{"compound": "L12 Au3Ag(111) surface", "system": "d_slab = 9.4 Å", "method": "r2SCAN meta-GGA", "remark": "doubtful", "density of states within about 0.2 eV of the Fermi energy [states/eV per atom]": 0.240}
{"compound": "1T-TiS2", "system": "neutral copper interstitial, supercell of 27 atoms", "method": "PBE+D3(BJ)", "remark": "doubtful", "density of states within about 0.4 eV of the Fermi energy [states/eV per atom]": 0.274}
{"compound": "ordered MgSe0.75S0.25", "space_group": "Pm-3m", "method": "GGA-PBE", "average volume per atom [Å³/atom]": 20.1}
{"compound": "CoNiSi4", "space_group": "P4/mmm", "system": "(101) surface, 9.2 Å film", "method": "GGA-PBEsol", "surface energy [J/m²]": 1.52}
{"compound": "orthorhombic GeSe", "system": "ultrathin sheet, layer count 3", "method": "RPBE", "electron affinity [eV]": 3.66, "experimental value": "GeSe (Pnma): electron affinity 4.27 eV (ionisation energy less the band gap)"}
{"compound": "Ge2CSi3N8", "space_group": "Pm", "method": "GGA-PBEsol", "electron effective mass m* [mₑ]": 0.52}
{"compound": "tetragonal ZrOS(100) surface", "space_group": "P4/nmm", "system": "d_slab = 3.6 Å", "method": "GGA-PBE", "average nearest-neighbor distance ⟨d_NN⟩ [angstrom]": 2.263, "distance between the top and bottom atomic planes of the slab [angstrom]": 2.922, "separation of the closest pair of atoms [angstrom]": 2.106}
{"compound": "FeCo3(11-20) surface", "space_group": "P-6m2", "system": "d_slab = 6.1 Å", "method": "GGA-PBEsol", "surface energy [J/m²]": 2.77}